Calculated properties

Within r²SCAN, Ba2Cu3O5 (Cmmm) is found to have a first moment of the normalized barium partial phonon density of states of 109 cm⁻¹, a first moment of the normalized copper partial phonon density of states of 211 cm⁻¹ and a first moment of the normalized oxygen partial phonon density of states of 347 cm⁻¹.
Within r²SCAN, CaAg2ZrF8 (I-4) (remark: without LO-TO splitting) is found to have an ω_max(Γ) of 534 cm⁻¹.
the cadmium zinc telluride CdZnTe2 (Cm) was studied in r2SCAN and r2SCAN+rVV10, where its ion-clamped dielectric constant equals 7.71, its lattice contribution to the static dielectric constant equals 2.81, its index of refraction (n) equals 2.78, its refractive index anisotropy (Δn) equals 0.018, its sub-gap reflectivity R equals 0.221 and its electronic contribution to the polarizability equals 20.6 Å³ per formula unit.
Within r2SCAN with spin–orbit coupling, free holes in cubic Na3Sb (remark: The undoped crystal's own electrons and holes change the coefficient by 10 μV/K or more up to 10¹⁸ per cm³ at 900 K, and the second set's often at heavier doping and lower temperature too. Those values hang on the gap, and on giving electrons and holes the same relaxation time. r2SCAN usually makes a gap too narrow. HSE06 gives these bands a gap of 0.96 eV) is found to have a max. power factor/τ (Seebeck magnitude ≥ 100 μV/K, T = 300 K) of 9.7 ×10¹⁰ W/(m K² s).
Free holes in TiGaSbO6 (P42nm) was studied in r2SCAN with spin–orbit coupling, where its thermoelectric power (TEP) at 900 K with doping of 1e+18 per cubic centimetre equals 696 uV/K, its thermoelectric power (TEP) at 900 K with doping of 1e+19 per cubic centimetre equals 498 uV/K, its thermoelectric power (TEP) at 900 K with doping of 1e+20 per cubic centimetre equals 302 uV/K and its thermoelectric power (TEP) at 900 K with doping of 1e+21 per cubic centimetre equals 129 uV/K.
Within r²SCAN, CaAl2S4 (Cccm) (at 600 K) is found to have a percentage ratio of third-order to harmonic forces under classical thermal sampling of 22, a percentage contribution of four-phonon processes to the scattering of heat-carrying phonons of 21 and a percentage contribution of tunneling to thermal conductivity of 18.
Within r²SCAN, d-type CuKF3 (at 300 K) is found to have an upper cut-off frequency enclosing 50% of the integrated spectral thermal conductivity κ(ω) for 100 nm grains of 87 cm⁻¹ and an upper cut-off frequency enclosing 90% of the integrated spectral thermal conductivity κ(ω) for 100 nm grains of 346 cm⁻¹.
As measured, AgBiSCl2 (Cmcm) has a volume of 24.02 Å³/atom (diffraction). AgBiSCl2 (Cmcm) was studied in r²SCAN, where its volume equals 24.3 Å³/atom.
the strontium bismuth aluminum telluride Sr2BiAlTe5 (Cmc21) was studied in r2SCAN+rVV10 and r2SCAN, where its ν of the strongest IR band equals 65 cm⁻¹, its absolute infrared intensity of the most intense band equals 297 km/mol, its total IR intensity equals 2301 km/mol and its highest LO frequency of the IR-active modes equals 354 cm⁻¹.
FePO4 (Pna21) was studied in r2SCAN+U, where its calculated bandgap equals 3.19 eV.
Within r²SCAN, the titanium sulfide Ti5S8 (C2/m) is found to have a root-mean-square displacement of Ti along one axis at 298 K of 0.085 Å and a root-mean-square displacement of S along one axis at 298 K of 0.079 Å.
Within r²SCAN, La6Sb4O12Te3 (Fd-3m) (at 300 K) is found to have a κ_lat of 2.5 W/m-K, a κ_L (isotopically pure) of 2.6 W/m-K, a lattice thermal conductivity at a grain size of 100 nm of 1.5 W/m-K, a lattice thermal diffusivity (D_lat) of 1.4 mm²/s, an isochoric volumetric heat capacity of 1.84 MJ/(m³ K) and an anharmonic phonon line width in % of frequency (heat-capacity-weighted average) of 2.4.
CdAsP (I212121) was studied in HSE06 with spin–orbit coupling, where its intrinsic electron or hole concentration at 600 K equals 5.1e+14 cm⁻³ and its intrinsic electron or hole concentration at 900 K equals 4.3e+16 cm⁻³.
Within r2SCAN+U, the barium manganese hafnium oxide Ba3MnHf2O9 (P-3m1) is found to have an averaged Ba self-IFC of 123 N/m, an averaged Mn self-IFC of 369 N/m, an averaged Hf self-IFC of 354 N/m and an averaged O self-IFC of 171 N/m.
Within r²SCAN, the calcium niobium nitride Ca5NbN5 (Cm) (remark: signs depend on the cell's orientation) is found to have a SHG coefficient d33 of -37.7 pm/V, a SHG coefficient d13 of -18.0 pm/V, a SHG coefficient d31 of 14.0 pm/V, a SHG coefficient d32 of 11.2 pm/V, a SHG coefficient d11 of -8.20 pm/V and a SHG coefficient d12 of -1.20 pm/V.
Within PBEsol with spin–orbit coupling, Heusler SnNi2Li is found to have a ħω_p of 6.4 eV, a root mean square electron velocity on the Fermi surface of 0.59 ×10⁶ m/s, an Allen–Dynes logarithmically averaged phonon energy of 8.9 meV, a λ-weighted rms phonon frequency √⟨ω²⟩ of 16 meV, an electron-phonon coupling constant λ times mean square phonon energy of 88 meV² and a λ-weighted median phonon energy of 9.7 meV.
LaOTeSe2 (P4/nmm) was studied in r²SCAN, where its volume equals 24.0 Å³/atom.
Within r2SCAN+rVV10, MnRb2P2S6 (P21/c) is found to have a phonon free energy at 50 K of 41 meV atom⁻¹, a phonon free energy at 100 K of 36 meV atom⁻¹, a phonon free energy at 200 K of 15 meV atom⁻¹, a phonon free energy at 298 K of -15 meV atom⁻¹, a phonon free energy at 600 K of -147 meV atom⁻¹ and a phonon free energy at 1000 K of -380 meV atom⁻¹.
Measurements on Bi2EuO4I (P4/mmm) find a volume of 18.52 Å³/atom (diffraction). Within r²SCAN, Bi2EuO4I (P4/mmm) is found to have a volume of 18.9 Å³/atom.
FeSeS (Pmn21) was studied in r²SCAN, where its largest squared electromechanical coupling factor for thickness-shear vibration equals 0.0 %, its maximum clamped-film piezoelectric constant e_31,f equals 0.28 C m⁻² and its maximum piezoelectric energy-harvesting figure of merit (FOM) equals 0.37 GPa.
CuLaSrTeS2 (Cmcm) was studied in r2SCAN+rVV10 and r2SCAN, where its electron Fröhlich parameter α_e equals 1.97, its conduction-band polaron binding energy equals 54 meV, its polaronic electron mass equals 1.3 m_e, its valence-band Fröhlich constant equals 2.08, its binding energy of the hole polaron equals 57 meV and its polaronic hole mass equals 1.3 m_e.
SrSiTeO6 (P312) (at 600 K) was studied in r²SCAN, where its upper cut-off frequency enclosing 50% of the integrated spectral thermal conductivity κ(ω) for 100 nm grains equals 93 cm⁻¹ and its upper cut-off frequency enclosing 90% of the integrated spectral thermal conductivity κ(ω) for 100 nm grains equals 317 cm⁻¹.
the barium indium tantalum oxide Ba4InTaO8 (Cmmm) was studied in r²SCAN, where its ΔE_hull equals 0.0 meV atom⁻¹, its atomization energy per atom equals 5.89 eV per atom, its density ρ equals 6.97 g/cc and its energy of formation including the spin-orbit interaction equals -2.949 eV per atom.
Zr4ON3 (Cmmm) was studied in r²SCAN, where its u_rms(N) along a at 298 K equals 0.069 Å, its root mean square displacement (RMSD) of N along the crystallographic b axis at 298 K equals 0.067 Å and its u_rms,∥c(N, 298 K) equals 0.065 Å.